{"compound": "trigonal Mg3As2", "system": "(10-10)-plane biaxial strain: -2%", "method": "DFT (PBEsol)", "V/N [Å^3/atom]": 20.6, "measured": "unstrained Mg3As2 (Pn-3m): volume = 22.70 Å³/atom (diffraction)"}
{"compound": "Hg4S3Se", "space_group": "P3m1", "method": "r2SCAN+SOC", "V/N [Å^3/atom]": 26.6}
{"compound": "galena (PbS)", "space_group": "Fm-3m", "system": "at 1 GPa", "method": "AM05", "V/N [Å^3/atom]": 26.0, "measured": "PbS (Fm-3m) at ambient pressure: volume = 25.98 Å³/atom (200 K, diffraction)"}
{"compound": "marcasite-type RuAs2", "space_group": "Pnnm", "system": "+1.5% uniaxial strain along [010]", "method": "DFT (PBEsol)", "V/N [Å^3/atom]": 16.7, "measured": "unstrained RuAs2 (Pnnm): volume = 16.61 Å³/atom (diffraction)"}
{"compound": "C15 ScIr2", "space_group": "Fd-3m", "system": "+1.6% biaxial strain in the (110) plane", "method": "MACE-MPA-0 (machine-learned potential)", "V/N [Å^3/atom]": 17.0, "measured": "unstrained ScIr2 (Fd-3m): volume = 16.53 Å³/atom (diffraction)"}
{"compound": "MgScGaO4", "space_group": "R3m", "system": "+3% uniaxial strain along [0001]", "method": "PET-OMat-S (machine-learned potential)", "V/N [Å^3/atom]": 11.8}
{"compound": "ThPd2Si2", "space_group": "I4/mmm", "system": "+0.8% biaxial strain in the (001) plane", "method": "SevenNet-l3i5 (machine-learned potential)", "V/N [Å^3/atom]": 18.2}
{"compound": "γ-GaSe", "space_group": "R3m", "method": "rev-vdW-DF2", "V/N [Å^3/atom]": 24.9, "measured": "GaSe (P63/mmc): volume = 24.24 Å³/atom (diffraction)"}
{"compound": "ordered In0.5Ga0.5N", "space_group": "P3m1", "system": "[0001] axis strained uniaxially by +2.4%", "method": "PET-OMAD-S+D3(BJ) (machine-learned potential)", "V/N [Å^3/atom]": 13.3}
{"compound": "NaCdHBr2", "space_group": "Pmmm", "method": "PBEsol+D3(BJ)", "V/N [Å^3/atom]": 21.1}
{"compound": "NaGaTe2", "space_group": "I4/mcm", "method": "DFT (PBEsol)", "V/N [Å^3/atom]": 27.6}
{"compound": "CdMgZn2Te4", "space_group": "Pmm2", "system": "+4.5% uniaxial strain along [010]", "method": "PBE+D3(BJ)", "V/N [Å^3/atom]": 31.9}
{"compound": "Ta2Nb4AsP5", "space_group": "Cm", "method": "PET-MAD-S 1.6 (machine-learned potential)", "V/N [Å^3/atom]": 16.2}
{"compound": "zinc-blende CdSe", "system": "at 6 gigapascals", "method": "Stillinger-Weber (force field)", "V/N [Å^3/atom]": 25.1, "measured": "CdSe (P63mc) at ambient pressure: volume = 28.05 Å³/atom (diffraction)"}
{"compound": "YTiGe", "space_group": "P4/nmm", "method": "DFT (PBE)", "V/N [Å^3/atom]": 21.3, "measured": "volume = 20.85 Å³/atom (diffraction)"}
{"compound": "ordered Si0.5Ge2.5C", "space_group": "P3m1", "method": "GFN1-xTB (tight binding)", "V/N [Å^3/atom]": 18.2}
{"compound": "cubic NaNbO3", "method": "MACE-MPA-0 (machine-learned potential)", "V/N [Å^3/atom]": 12.9, "measured": "volume = 12.24 Å³/atom (diffraction)"}
{"compound": "TiTaO4", "space_group": "I-4m2", "system": "[100] axis strained uniaxially by +1%", "method": "DFT (PBE)", "V/N [Å^3/atom]": 12.7}
{"compound": "W7Mo", "space_group": "P-4m2", "system": "+1.6% uniaxial strain along [001]", "method": "GFN1-xTB (tight binding)", "V/N [Å^3/atom]": 18.0}
{"compound": "ordered WTiSe0.5S0.5Te3", "space_group": "Pm", "method": "rev-vdW-DF2", "V/N [Å^3/atom]": 24.8}
{"compound": "Ge6SSe5", "space_group": "P2/m", "method": "DFT (PBE)", "V/N [Å^3/atom]": 22.3}
{"compound": "SrPbF4", "space_group": "R-3m", "system": "(0001)-plane biaxial strain: +2%", "method": "MACE-MPA-0 (machine-learned potential)", "V/N [Å^3/atom]": 17.9}
{"compound": "Ba2TiSbS6", "space_group": "P-3m1", "method": "DFT-LDA", "V/N [Å^3/atom]": 23.2}
{"compound": "Ta2NbN3", "space_group": "P-6m2", "system": "[1-100] axis strained uniaxially by +1.6%", "method": "MACE-MPA-0 (machine-learned potential)", "V/N [Å^3/atom]": 11.0}